First-principles data

tetragonal Zr$_3$Ru$_2$Pt (#123) was studied in PBEsol+DMFT, where its theoretical band gap equals 0.00 eV.

tetragonal CuO (#131) ((110) in-plane biaxial strain of +2.25%) was studied in optB86b-vdW, where its volume equals 11.0 Å³ per atom. As measured, unstrained CuO (C2/c) has a volume of 9.85 Å³/atom (diffraction).

tetragonal MoPd$_8$ (#139) was studied in vdW-DF-cx (remark: doubtful: the average over energy may be far from the value at the Fermi level itself, and can even change the other way), where its density of states within about 0.2 eV of the Fermi level equals 0.907 states/eV per atom.

Within HSE06 hybrid DFT, MnFe8Ni3 (Pmmm) (on the lattice of MnFe8Pd3) is found to have a net magnetic moment of 2.66 μB per atom.